Calculated properties

[optB88-vdW] Mg4TaNbN6 in Cm: calculated E_gap = 2.85 eV
[GW (G₀W₀@HSE06)] SrBrI in P4/nmm: calculated E_gap = 5.97 eV [measured: SrBrI (Pnma): optical gap = 5.7 eV (78 K)]
[GW (G₀W₀@HSE06)] ScCa2BiO6 in R3, sheared by +3.38% between the [0001] and [11-20] axes: calculated E_gap = 4.65 eV
[HSE06+D3] AuAlS2 in Pccm: calculated E_gap = 2.35 eV
[LDA] CaCdV2O7 in C2: calculated E_gap = 2.84 eV
[HSE06] ScMoN3 in Cmcm: calculated E_gap = 1.14 eV
[DD-r2SCANH] Ba2LuPO6 in Fm-3m, on the lattice of Ba2LuSbO6: calculated E_gap = 5.31 eV
[r2SCAN] NbVW in P4/nmm: calculated E_gap = 0.00 eV
[WC] 6H-silicon carbide in P63mc, (11-20) biaxial strain, ε∥ = +3%, ε⊥ = 0: calculated E_gap = 1.71 eV [measured: unstrained SiC (6H, P63mc): band gap = 3.02 eV]
[LDA] rock-salt magnesium selenide, uniaxial strain ∥ [001]: +3.6%: calculated E_gap = 1.50 eV [measured: unstrained MgSe (zincblende, F-43m): band gap = 4.0 eV]
[vdW-DF3-opt1] YNiSi2 in Amm2: calculated E_gap = 0.00 eV
[HSE06] manganese monosilicide in Pm-3m: calculated E_gap = 0.00 eV [measured: MnSi (P213): band gap = 0 eV (a metal, no gap)]